{"compound": "CaZrIn3Sn3", "space_group": "P4mm", "method": "SCAN", "V/N [Å³/atom]": 24.2}
{"compound": "KNaO (potassium sodium oxide)", "space_group": "F-43m", "method": "PBE+D3(BJ)", "V/N [Å³/atom]": 18.1}
{"compound": "HfTaNbC3", "space_group": "I4mm", "method": "SevenNet-l3i5 (machine-learned potential)", "V/N [Å³/atom]": 11.8}
{"compound": "NaFeNb2O6 (sodium iron niobium oxide)", "space_group": "P4/mmm", "system": "at 5 GPa", "method": "PET-OMat-S (machine-learned potential)", "V/N [Å³/atom]": 12.6}
{"compound": "Cd4CuGaO6 (cadmium copper gallium oxide)", "space_group": "P2/m", "method": "r2SCAN", "V/N [Å³/atom]": 12.2}
{"compound": "In2BSb3", "space_group": "P-3m1", "method": "revPBE+D3(BJ)", "V/N [Å³/atom]": 23.0}
{"compound": "Cs6OBr4", "space_group": "R-3c", "method": "PET-MAD-S 1.6 (machine-learned potential)", "V/N [Å³/atom]": 43.2}
{"compound": "hexagonal CdS", "method": "PBE", "V/N [Å³/atom]": 26.2, "measured": "volume 25.12 Å³/atom (diffraction)"}
{"compound": "HfPtSSe3", "space_group": "P3m1", "method": "PBE+D3(BJ)", "V/N [Å³/atom]": 22.0}
{"compound": "ZrNb2N3 (zirconium niobium nitride)", "space_group": "P-3m1", "method": "PBEsol", "V/N [Å³/atom]": 10.9}
{"compound": "Hf2Li", "space_group": "I4/mmm", "method": "MACE-MPA-0 (machine-learned potential)", "remark": "doubtful: it relaxed to a cell whose proportions differ from the given one's by over 8%", "V/N [Å³/atom]": 21.9}
{"compound": "MgCuO2 (magnesium copper oxide)", "space_group": "P4mm", "method": "LDA", "remark": "doubtful: it relaxed to a cell whose proportions differ from the given one's by over 8%", "V/N [Å³/atom]": 10.8}
{"compound": "CoNi3B2", "space_group": "C2", "system": "-3.6% biaxial strain in the (100) plane", "method": "MACE-MPA-0 (machine-learned potential)", "V/N [Å³/atom]": 8.5}
{"compound": "Sc4CdSnC2", "space_group": "P-6m2", "method": "SevenNet-l3i5 (machine-learned potential)", "V/N [Å³/atom]": 18.5}
{"compound": "PdAuSn4Sb4 (palladium gold tin antimonide)", "space_group": "C222", "method": "PBE", "V/N [Å³/atom]": 26.6}
{"compound": "Sn2HfTiO6 (tin hafnium titanium oxide)", "space_group": "Fm-3m", "method": "AM05", "V/N [Å³/atom]": 12.8}
{"compound": "gamma-TaNO", "method": "PBE", "V/N [Å³/atom]": 13.8, "measured": "volume 13.51 Å³/atom (diffraction)"}
{"compound": "rutile GeO2", "space_group": "P42/mnm", "system": "-0.75% uniaxial strain along [001]", "method": "rigid-ion Morse (force field)", "V/N [Å³/atom]": 9.4, "measured": "unstrained GeO2 (P42/mnm): volume 9.22 Å³/atom (diffraction)"}
{"compound": "B1 ScN", "method": "revTPSS", "V/N [Å³/atom]": 11.5, "measured": "volume 11.39 Å³/atom (diffraction)"}
{"compound": "Nb2SC", "space_group": "Imm2", "method": "PBEsol", "V/N [Å³/atom]": 13.2}
{"compound": "Sb2RuFeO6", "space_group": "Pmm2", "method": "SevenNet-l3i5 (machine-learned potential)", "remark": "doubtful: it relaxed to a cell whose proportions differ from the given one's by over 8%", "V/N [Å³/atom]": 14.6}
{"compound": "In2AlP3 (indium aluminum phosphide)", "space_group": "Imm2", "method": "PET-MAD-S 1.6 (machine-learned potential)", "V/N [Å³/atom]": 23.8}
{"compound": "Mn-Fe compound MnFe7", "space_group": "Cmmm", "system": "+1% biaxial strain in the (010) plane", "method": "PBEsol", "V/N [Å³/atom]": 10.9}
{"compound": "SnSi3O8", "space_group": "Cmmm", "system": "+2% biaxial strain in the (001) plane", "method": "PET-OMat-S (machine-learned potential)", "V/N [Å³/atom]": 9.4}
{"compound": "marcasite RuP2", "system": "at 4 GPa", "method": "PBEsol", "V/N [Å³/atom]": 14.1, "measured": "RuP2 (Pnnm) at ambient pressure: volume 14.42 Å³/atom (diffraction)"}
{"compound": "NiCo3Si8 (nickel cobalt silicide)", "space_group": "Cmmm", "method": "CHGNet 0.3.0 (machine-learned potential)", "V/N [Å³/atom]": 13.0}
{"compound": "Ge3Si2C", "space_group": "P3m1", "method": "GFN1-xTB (tight binding)", "V/N [Å³/atom]": 19.9}
{"compound": "ScGaAlN3 (scandium gallium aluminum nitride)", "space_group": "I4mm", "system": "-1% biaxial strain in the (001) plane", "method": "CHGNet 0.3.0+D3(BJ) (machine-learned potential)", "V/N [Å³/atom]": 9.7}
{"compound": "Cr-Pd-Au compound Cr3Pd7Au2", "space_group": "Pmmn", "method": "PBE", "V/N [Å³/atom]": 15.4}
{"compound": "CrFeCN", "space_group": "P3m1", "system": "-0.8% biaxial strain in the (0001) plane", "method": "MACE-MPA-0 (machine-learned potential)", "remark": "doubtful", "V/N [Å³/atom]": 9.1}
{"compound": "Ge2Ga2Te5", "space_group": "P-3m1", "method": "rev-vdW-DF2", "V/N [Å³/atom]": 27.2}
{"compound": "MgCu2ZnO4 (magnesium copper zinc oxide)", "space_group": "P3m1", "method": "SevenNet-0 (machine-learned potential)", "V/N [Å³/atom]": 12.0}